DFT results

CCr₂Ge₂La in P4/mmm, No. 123
functional: HSE06
net spin moment: 0.7 Bohr magnetons per atom

ZrGaIn₂ intermetallic in I4/mmm, No. 139
functional: r2SCAN
atomic volume: 21 Å³/atom

Hf₂Ti₃Rh intermetallic in R-3m, No. 166
functional: r2SCAN
remark: doubtful
phonon-limited in-plane resistivity ρ_ab at 300 K: 116.9 μΩ cm
phonon resistivity ρ_ph parallel to c at T = 300 K: 87.05 μΩ cm
electron-phonon coupling constant λ: 0.720
300 K electron mean free path: 1.429 nm

S₂Se₄Sn₃ in P-3m1, No. 164
functional: HSE12s
calculated E_g: 1.4 eV

Ir₂ZnGa intermetallic in P4/mmm, No. 123
functional: r2SCAN
lowest Γ-point phonon frequency excluding acoustic modes (imaginary reported as negative): 97.57 1/cm

BeS₄TeZn₄ in R3m, No. 160
functional: r²SCAN+D4
atomic volume: 20 Å³/atom

yttrium indium copper oxide Y₂InCu₃O₆ in C2/m, No. 12, at 4 GPa
functional: r2SCAN
atomic volume: 14 Å³/atom

ordered Hg₀.₇₅Zn₀.₂₅Se₀.₂₅Te₀.₇₅ in Pmm2, No. 25, +0.8% biaxial strain in the (001) plane
functional: rev-vdW-DF2
atomic volume: 34 Å³/atom

Mg₃PbSSe₃ in Pmm2, No. 25
functional: PBEsol
atomic volume: 28 Å³/atom

ordered Al₂Sb₀.₅As₀.₅Bi in I-4, No. 82, on the lattice of Ga4SbAsBi2
functional: PBEsol
calculated E_g: 0.5 eV

rocksalt titanium(III) nitride in Fm-3m, No. 225, +2% biaxial strain in the (111) plane
functional: PET-MAD-S 1.6 (machine-learned potential)
atomic volume: 10 Å³/atom
observed: unstrained TiN (Fm-3m): volume 9.51 Å³/atom (diffraction)

strontium gallium tantalate in C2/m, No. 12
functional: HSE06
calculated E_g: 5.7 eV

B2 RuAl in Pm-3m, -1.5% uniaxial strain along [111]
functional: CHGNet 0.3.0 (machine-learned potential)
energy relative to the unstrained structure: 1.168 meV per atom
uniaxial stress (+ tensile, − compressive): -1.980 GPa

GaSc₂Au intermetallic in Fm-3m, No. 225
functional: r²SCAN+SOC
density of states within about 0.2 eV of the Fermi energy: 0.615 states/eV per atom

ordered Mg₀.₂₅Cd₀.₇₅S₀.₇₅Se₀.₂₅ in P3m1, No. 156, at 3 GPa
functional: PET-MAD-S 1.6 (machine-learned potential)
lowest Γ-point phonon frequency excluding acoustic modes (imaginary reported as negative): 28.36 1/cm

Al₃As₂Sb in P6₃mc, No. 186
functional: LDA
E_form: -0.3 eV atom⁻¹

barium magnesium oxide Ba₃MgO₄ in P6₃/mmc, No. 194
functional: B1WC
calculated E_g: 1.7 eV

Sc2Cl2IBr3 in P1
functional: r²SCAN+D3(BJ)
calculated E_g: 2.9 eV

TaAuPtNi intermetallic in I-4m2, No. 119
functional: r²SCAN+rVV10
density of states within about 0.2 eV of the Fermi energy: 0.650 states/eV per atom
⟨v_F⟩: 2.904 10⁵ m/s
direction-averaged Drude plasma frequency: 3.494 eV
Drude ħω_p (ab-plane component): 3.931 eV
Drude plasma energy ħω_p along the c axis: 2.391 eV
ρ_0λ averaged over transport directions: 15.27 10⁻¹⁶ Ω m²

NbTiSi in P-62m
functional: PBEsol
remark: doubtful
phonon-limited in-plane resistivity ρ_ab at 300 K: 94.21 μΩ cm
phonon resistivity ρ_ph parallel to c at T = 300 K: 119.2 μΩ cm
electron-phonon coupling constant λ: 0.370
300 K electron mean free path: 2.829 nm

vanadium tantalum nitride VTa₂N₃ in R32, No. 155
functional: PBEsol
density of states within about 0.2 eV of the Fermi energy: 0.059 states/eV per atom
G_VRH: 248.7 GPa
modulus of elasticity (Hill average): 605.5 GPa
C11: 645.3 GPa
C12: 220.2 GPa
C13: 156.2 GPa

YZrFeAl₃ intermetallic in R3m, No. 160
functional: HSE06
remark: doubtful; without LO-TO splitting
highest-frequency Γ mode without LO–TO splitting: 409 1/cm

Be2Al2Si2P5N in P1, -1.2% uniaxial strain along [100]
functional: r2SCAN
calculated minimum direct band gap: 1.277 eV

C₂GeHf₄P in P-6m2, No. 187
functional: r2SCAN
density of states within about 0.2 eV of the Fermi energy: 0.288 states/eV per atom